Computed values

Within r2SCAN+rVV10, PdSSe in P2₁2₁2₁, No. 19 is found to have a crystallographic density D_x of 5.85 g/cm^3, an energy relative to competing phases of 14 meV/atom and a cohesion energy of 3.71 eV atom⁻¹.

Sc₂(CN₂)₃ (scandium carbodiimide) in R3̄c, No. 167 was studied in evGW0, where its calculated band gap equals 6.02 eV.

Experimentally, BFeO4Pb (Pnma) has a volume of 12.43 Å³/atom (diffraction). Within r2SCAN+rVV10, BFeO₄Pb in Pnma, No. 62 is found to have a mean atomic volume of 12.3 Å^3/atom.

K₃S₃SbSe in Cmc2₁, No. 36 was studied in DFT-r2SCAN, where its enthalpy of formation equals -1.06 eV atom⁻¹.